Within DFT (LDA), BiAlPAs [Cc, No. 9] is found to have an enthalpy of formation of -0.10 eV atom⁻¹. Within DFT (LDA), VFeBi [P6₃/mmc, No. 194] (remark: doubtful) is found to have an enthalpy of formation of 0.41 eV atom⁻¹. SrAuP [P6̄m2, No. 187] was studied in SCAN (remark: doubtful: it includes the strain energy of another functional's geometry), where its enthalpy of formation equals -1.11 eV atom⁻¹. Within DFT (LDA), ordered GaP₀.₄Sb₀.₆ [I4̄m2, No. 119] is found to have an enthalpy of formation of -0.19 eV atom⁻¹. Within DFT (LDA), FeGaGe [F-43m] is found to have an enthalpy of formation of -0.07 eV atom⁻¹. Within SOGGA, LaAuZnAl₂ [I4̄m2, No. 119] is found to have an enthalpy of formation of -0.54 eV atom⁻¹. Within DFT (r2SCAN), HfMoP [P-62m] is found to have an enthalpy of formation of -1.04 eV atom⁻¹. Within DFT (LDA), NaGeSb [R3m, No. 160] is found to have an enthalpy of formation of -0.19 eV atom⁻¹. Within optB88-vdW, La4Sb2S3 [P-3m1] is found to have an enthalpy of formation of -1.77 eV atom⁻¹. RbAuF₆ [R3̄m, No. 166] was studied in DFT (r2SCAN), where its enthalpy of formation equals -1.70 eV atom⁻¹. Experiment gives Cu3SbS4 (I-42m) a formation enthalpy of -248 kJ/mol (powder, 298 K, EMF). famatinite Cu₃SbS₄ [I4̄2m, No. 121] was studied in DFT (r2SCAN), where its enthalpy of formation equals -0.33 eV atom⁻¹. HfNbMoN₃ [P312, No. 149] was studied in DFT-PBEsol, where its enthalpy of formation equals -1.14 eV atom⁻¹. Within SevenNet-0 (machine-learned potential), Ba₃Ca₃Bi₂SbH₃ [R32, No. 155] is found to have an enthalpy of formation of -0.81 eV atom⁻¹. AgPt₅ [P4/mmm, No. 123] was studied in MACE-MPA-0 (machine-learned potential), where its enthalpy of formation equals 0.01 eV atom⁻¹. KRbAuBr₃Cl [Pm, No. 6] was studied in DFT (LDA), where its enthalpy of formation equals -1.34 eV atom⁻¹. MgCdZn2O4 [Pmm2] was studied in vdW-DF2, where its enthalpy of formation equals -2.09 eV atom⁻¹. Within DFT (LDA), ZnIn₂HfO₆ [R3, No. 146] (remark: doubtful: it includes the strain energy of another functional's geometry) is found to have an enthalpy of formation of -2.36 eV atom⁻¹. NaAgAsCl₆ [C2, No. 5] was studied in DFT (LDA) (remark: doubtful: it includes the strain energy of another functional's geometry), where its enthalpy of formation equals -0.94 eV atom⁻¹. In the lab, SbSeI (Pnma) shows a formation enthalpy of -0.322 eV/atom (vapour pressure measurement). antimony selenide iodide (SbSeI) [P6₃mc, No. 186] was studied in rev-vdW-DF2, where its enthalpy of formation equals -0.44 eV atom⁻¹. Within BEEF-vdW, CaMgAu2Ga [I-4m2] is found to have an enthalpy of formation of -0.57 eV atom⁻¹. Within optB88-vdW, MgCuAgHfTe₄ [I4̄, No. 82] is found to have an enthalpy of formation of -0.45 eV atom⁻¹. RuRh₂Pt [I4̄m2, No. 119] was studied in hybrid DFT (HSE06) (remark: doubtful: it includes the strain energy of another functional's geometry), where its enthalpy of formation equals 0.02 eV atom⁻¹. KYSe₂ [R3m, No. 160] was studied in DFT (r2SCAN), where its enthalpy of formation equals -2.04 eV atom⁻¹. LaPdAs₂ [R3̄m, No. 166] was studied in DFT-PBEsol, where its enthalpy of formation equals -0.85 eV atom⁻¹. AgSr₂Br₅ [C2/c, No. 15] was studied in PET-OMat-S (machine-learned potential), where its enthalpy of formation equals -1.82 eV atom⁻¹. BaZn₅ [P6/mmm, No. 191] was studied in PET-OMat-S (machine-learned potential), where its enthalpy of formation equals -0.14 eV atom⁻¹. Within DFT (LDA), Al3As2P [P3m1] is found to have an enthalpy of formation of -0.51 eV atom⁻¹. Within r2SCAN-L, TiNiSn [P63/mmc] (remark: doubtful: it includes the strain energy of another functional's geometry) is found to have an enthalpy of formation of -0.35 eV atom⁻¹. Within DFT (LDA), GeAs₂S₄ [R3̄m, No. 166] is found to have an enthalpy of formation of -0.27 eV atom⁻¹. HfZrSnSe₆ [P312, No. 149] was studied in DFT (r2SCAN) (remark: doubtful: it includes the strain energy of another functional's geometry), where its enthalpy of formation equals -1.13 eV atom⁻¹. Mg₃AlGaO₆ [R3m, No. 160] was studied in DFT (r2SCAN), where its enthalpy of formation equals -2.70 eV atom⁻¹. Within PET-OMat-S (machine-learned potential), BeZnSnPbAs₄ [I4̄, No. 82] is found to have an enthalpy of formation of -0.11 eV atom⁻¹.